DFT results

1. tetragonal MnNi2Be (No. 123): r²SCAN average volume per atom 10.2 Å^3/atom
2. tetragonal Ta2WB2 (No. 127): PBE average volume per atom 12.3 Å^3/atom
3. Ca2La2C (R-3m): r²SCAN+rVV10 average volume per atom 33.0 Å^3/atom
4. RbPbF3 (R3c): HSE06 average volume per atom 21.4 Å^3/atom
5. rhombohedral cesium calcium chloride (No. 148): r²SCAN+rVV10 average volume per atom 34.2 Å^3/atom
6. orthorhombic Ba3FeOsO7 (No. 38): r²SCAN+U average volume per atom 17.5 Å^3/atom
7. tetragonal YMn4Ni2Ge2 (No. 139): r²SCAN+rVV10 average volume per atom 15.6 Å^3/atom
8. orthorhombic cadmium pyroborate (No. 34): r²SCAN average volume per atom 11.7 Å^3/atom; vs expt.: Cd2B2O5 (P1): volume 11.68 Å³/atom (diffraction)
9. K2OsO4 (P-62m): r²SCAN average volume per atom 16.0 Å^3/atom
10. monoclinic Co2Mn2O5(OH)3 (No. 6): r²SCAN average volume per atom 7.7 Å^3/atom
11. tetragonal Cs2SrAuBi (No. 129): PBE average volume per atom 48.3 Å^3/atom
12. orthorhombic BaMnSb2 (No. 44): r²SCAN+rVV10 average volume per atom 30.6 Å^3/atom; vs expt.: BaMnSb2 (I4/mmm): volume 31.22 Å³/atom (diffraction)
13. monoclinic OH2Br2 (No. 4): optB86b-vdW average volume per atom 18.8 Å^3/atom
14. orthorhombic BaAgCuO4 (No. 38): r²SCAN+rVV10 average volume per atom 16.0 Å^3/atom
15. rhombohedral Ti3N2 (No. 167): r²SCAN average volume per atom 11.1 Å^3/atom
16. ScAsO4 (I41/a): r²SCAN average volume per atom 10.3 Å^3/atom
17. monoclinic ordered YGa0.5Al3.5 (No. 12): r²SCAN average volume per atom 18.8 Å^3/atom
18. tetragonal lanthanum aluminum oxide (No. 140): PBE average volume per atom 11.2 Å^3/atom; vs expt.: LaAlO3 (Pm-3m): volume 11.11 Å³/atom (diffraction)
19. hexagonal CsTlO2 (No. 194): r²SCAN+rVV10 average volume per atom 17.9 Å^3/atom
20. Ca2Sn (Pnma): PBE average volume per atom 32.1 Å^3/atom
21. Tl2LuYTe4 (I-42m): r²SCAN+rVV10 average volume per atom 34.3 Å^3/atom
22. tetragonal LaBN2 (No. 140): r²SCAN+rVV10 average volume per atom 13.3 Å^3/atom; vs expt.: LaBN2 (P-1): volume 12.64 Å³/atom (diffraction)
23. orthorhombic VMn4Fe3Al3 (No. 63): r²SCAN average volume per atom 12.7 Å^3/atom
24. PbHfF7 (P1): r²SCAN average volume per atom 15.2 Å^3/atom